Computed values

Crystal & Space group & Case & Functional & Remark & Result & experiment \\
\hline
Ta₃WZr₂ & R3̄m & - & r²SCAN & - & (ρλ)_c 9.056 10⁻¹⁶ Ω m² & - \\
I₄OW & P1̄ & - & r²SCAN+rVV10 & - & density 6.338 g/cm3; mean nearest-neighbor separation 2.429 Å; mean nearest-neighbor distance d_NN(I) 2.695 Å & - \\
stannite Cu2ZnGeS4 & I-42m & - & r²SCAN & - & density 4.408 g/cm3; mean nearest-neighbor separation 2.274 Å; unit-cell parameter a 5.281 Å; length of lattice vector c 10.62 Å; average distance from S to its 4 nearest neighbors 2.292 Å & density 4.354 g/cm³ (stannite, 300 K, X-ray), a = 5.34 Å \\
Y2NiAuC & P4/mmm & on the lattice of Y2NiCuC & r²SCAN+rVV10 & - & density of states N(E) averaged over approximately E_F ± 0.2 eV 0.589 states/eV per atom; largest local spin magnetic moment μ_spin 0.000 μ_B & - \\
CsKSe₄TaTl & I222 & - & TPSS & - & electron effective mass m* 1.04 m_0 & - \\
ordered In₀.₂₅Al₀.₇₅N & Amm2 & - & HSE12 & - & calculated energy band gap 3.6 eV & - \\
GaNaSTe & Cc & - & GGA-PBEsol & - & V/N 27 Å^3/atom & - \\
CaS₃Sn₂SrTe & Pm & - & HSE & - & calculated minimum direct band gap 1.542 eV & - \\
WRu3Al2 & P4/mmm & - & PET-OMat-S (machine-learned potential) & - & C44 119.6 GPa; isotropic Poisson ratio (VRH) 0.302; polycrystalline P-wave velocity 5.766 km s⁻¹; polycrystalline shear wave velocity 3.072 km s⁻¹; Debye temperature from elastic wave velocities 423.2 K & - \\
wurtzite beryllium telluride & - & biaxially strained by +0.75% in the (112̄0) plane & PET-OMat-S (machine-learned potential) & - & E_strain 0.981 meV atom⁻¹; ⟨σ_∥⟩ (tension positive) 0.929 GPa & - \\
AlCu₂Sc₃ & P4/mmm & - & HSE & doubtful: it includes the strain energy of another functional's geometry & enthalpy of formation -0.4 eV atom⁻¹ & - \\
Na6OSe2 & P-3m1 & on the lattice of Na6OTe2 & HSE & - & calculated minimum direct band gap 2.031 eV & - \\